Calculated properties

Task: estimate the PBEsol result for the (110) surface of fluorite-type LuH2 (Fm-3m) (8.8 Å film).
Answer: workfunction 1.99 eV

Q: What does PBEsol give for cadmium substituting for gallium (next to 1 Ga and 3 Te) in a sheet of ordered GaTe0.5Se0.5 (5.56% Cd doping) (remark: doubtful)?
A: The workfunction is 5.46 eV.

Q: What does PBEsol give for a 2D sheet of NbSnS4 (P2/m, No. 10) (layer number N = 1)?
A: The workfunction is 5.78 eV.

Task: estimate the HSE06 result for a slab model of the (11-20) surface of NbN (t ≈ 7 Å, outermost Nb atoms replaced with Ta) (remark: doubtful: this k-mesh is coarse for a metal).
Answer: workfunction 4.57 eV

Q: What does r2SCAN give for WMoGeSi3(010) surface (Amm2, No. 38) (9.1-Å-thick slab)?
A: The workfunction is 4.25 eV.

Q: What does PBEsol give for the (010) surface of Fe3Al2Si3 (P-1) (11.8 Å film)?
A: The workfunction is 4.80 eV.

Q: What does PBEsol give for a slab model of the (10-10) surface of ZrN (t ≈ 8 Å, outermost N atoms replaced with P)?
A: The workfunction is 4.88 eV.

Task: estimate the PBE result for rock-salt LaSb(001) surface (16.4-Å-thick slab).
Answer: workfunction 3.83 eV

Q: What does LDA give for Ta2VCN2(010) surface (Amm2, No. 38) (8.9-Å-thick slab)?
A: The workfunction is 4.49 eV.

Q: What does revPBE give for MoB4(110) surface (Immm, No. 71) (12.6-Å-thick slab)?
A: The workfunction is 4.94 eV.

Task: estimate the PBE result for Ta2CS(11-20) surface (R-3m, No. 166) (4.9-Å-thick slab).
Answer: workfunction 4.01 eV

Q: What does PBEsol give for CaMnBi2(100) surface (P4/nmm, No. 129) (9.0-Å-thick slab) (remark: not the ground state)?
A: The workfunction is 3.63 eV.

Q: What does PBEsol give for a slab model of the (001) surface of MoSi2 (t ≈ 8 Å, outermost Si atoms replaced with Al)?
A: The workfunction is 3.39 eV.

Task: estimate the PBE result for Ta2NbSi6(001) surface (C222, No. 21) (6.6-Å-thick slab).
Answer: workfunction 4.19 eV

Task: estimate the RPBE result for the (110) surface of MnSb4 (C2/m) (7.9 Å film).
Answer: workfunction 4.29 eV

Task: estimate the PBEsol result for ordered Ta0.5Nb0.5C(110) surface (P4/mmm, No. 123) (8.9-Å-thick slab).
Answer: workfunction 3.69 eV

In the lab, IrTe2 (P-3m1) shows a work function of 5.3 eV (single crystal, (001) face, 298 K, photoemission secondary-electron edge).
Q: What does PBE give for IrTe2(010) surface (C2/m, No. 12) (4.0-Å-thick slab)?
A: The workfunction is 4.38 eV.

Task: estimate the rev-vdW-DF2 result for CSi2(10-10) surface (P-3m1, No. 164) (11.1-Å-thick slab).
Answer: workfunction 4.89 eV

Q: What does LDA give for a 2D sheet of TiSTe (remark: doubtful)?
A: The workfunction is 5.27 eV.

As measured, Ge (Fd-3m) has a work function of 4.4 eV (clean surface).
Q: What does revPBE give for Ge(0001) surface (P63/mmc, No. 194) (17.4-Å-thick slab)?
A: The workfunction is 4.06 eV.

Task: estimate the LDA result for AgCu2Al3(110) surface (P2/m, No. 10) (9.5-Å-thick slab).
Answer: workfunction 4.52 eV

Task: estimate the r2SCAN result for W6Cr7(10-11) surface (R-3m, No. 166) (4.1-Å-thick slab) (remark: doubtful).
Answer: workfunction 4.36 eV

Q: What does PW91 give for TiNbCu2(100) surface (P2/m, No. 10) (9.6-Å-thick slab)?
A: The workfunction is 3.82 eV.

Q: What does vdW-DF-cx give for the (110) surface of SrSi2 (I41/amd) (7.7 Å film)?
A: The workfunction is 3.08 eV.